Ru2PtAgAl (space group #107), uniaxially strained by +1.5% along [110]; WC (remark: doubtful); strain-induced change in total energy 1.499 meV per atom
Sr2ZrCrO6 (space group P4/mmm); PET-OMat-S (machine-learned potential); bulk modulus K 153 GPa
EuBi3 (space group P4/mmm), +1.5% biaxial strain in the (001) plane; AM05+U; magnetic moment 0.00 μ_B/atom
rhombohedral ordered Ge$_{0.25}$Si$_{0.75}$ (space group R3m), at 1.5 GPa; GGA-PBE; volume change -1.750 %
tetragonal SrGeN$_2$ (space group P4/nmm); AM05 (remark: doubtful); electronic DOS in a window of about ±0.2 eV centered on the Fermi energy 0.190 states/eV per atom
tetragonal ordered Hf$_{0.5}$Zr$_{0.5}$N (space group P4/mmm); rev-vdW-DF2; mean atomic volume 11.7 Å³/atom
orthorhombic Ge$_3$TiO$_8$ (space group Cmmm); AM05+U (remark: doubtful: it relaxed to a cell whose proportions differ from the given one's by over 8%); mean atomic volume 9.6 Å³/atom
monoclinic In$_2$GaAlAs$_3$P (space group Cm), +2.4% biaxial strain in the (001) plane; DFT-LDA; calculated minimum direct energy gap 0.214 eV
hexagonal Ru$_2$Pt (space group P6$_3$/mmc); GGA-PBEsol; out-of-plane (c-axis) ρλ product 5.418 10⁻¹⁶ Ω m²
rhombohedral ordered In$_{0.4}$Ga$_{0.6}$P (space group R3m); DFT-LDA; ΔE$_f$ -0.31 eV/atom
Ge (space group Ia-3); GGA-PBE; ρ$_{calc}$ 5.477 g/cm³; mean nearest-neighbor separation 2.481 Å; unit cell dimension a 7.063 Å; shortest Ge nearest-neighbor distance 2.481 Å; vs measured: density 5846 kg/m³ (δ, cubic, metastable, decompressed from high pressure), a = 6.932 Å
Ni3Cu3Sn2 (space group R3m); WC; electronic DOS in a window of about ±0.2 eV centered on the Fermi energy 0.462 states/eV per atom
MnFe (space group P4/mmm), +1.6% uniaxial strain along [001]; GGA-PBEsol (remark: doubtful); mean atomic volume 10.1 Å³/atom
trigonal Cd$_3$MnAs$_2$I$_2$ (space group P3m1), +2% uniaxial strain along [1-100], other dimensions held; MACE-MPA-0 (machine-learned potential); strain-induced change in total energy 1.302 meV per atom; σ (uniaxial, tension positive) 0.747 GPa
KNbO3 (space group P4mm), +2.25% biaxial strain in the (001) plane; MACE-MPA-0 (machine-learned potential); strain-induced change in total energy 12.03 meV per atom; average in-plane stress (σ$_{xx}$ + σ$_{yy}$)/2 (tensile > 0) 6.258 GPa
monoclinic In$_2$BAlN$_4$ (space group Cm); PBE0; calculated minimum direct energy gap 2.355 eV